Calculated properties

We ran PET-OMAD-S (machine-learned potential) on La3 Ru1 Sn1 (Pm-3m) and found that its bulk modulus is 53 GPa.
When F6 Fe1 Zr1 (P4/mmm) (P4/mmm chemical order, 33% hetero-pairs) is calculated with PET-OMat-S (machine-learned potential), the energy relative to the Fm-3m order is 221.9 meV/atom.
When ordered PbSe0.5Te0.5 (Pmn21) is calculated with HSE06, the theoretical band gap is 0.90 eV. In experiments on PbSe0.5Te0.5 (alloy, Fm-3m), the band gap is 0.3 eV (300 K, optical gap).
We ran PBEsol on In2 Mg1 Se4 (P-42m) and found that its energy of formation is -0.71 eV/atom.
We ran PBEsol+D3(BJ) on Ba1 Ca1 Sb1 (P4/nmm) (remark: without LO-TO splitting) and found that its top optical phonon is 218 cm-1.
We ran PBEsol on Ba3 O6 Pb1 Sr2 (C2) (fixed Ba3Sr2CaO6 cell) and found that its theoretical smallest direct gap is 2.526 eV.
We ran r²SCAN on O12 Re1 W3 (Cm) and found that its density of states within about 0.4 eV of the Fermi level is 0.122 states/eV per atom.
We ran mBJ on K5AgO2Te (P4/mmm) (remark: doubtful) and found that its hole mass (harmonic mean over directions) is 3.089 m_e.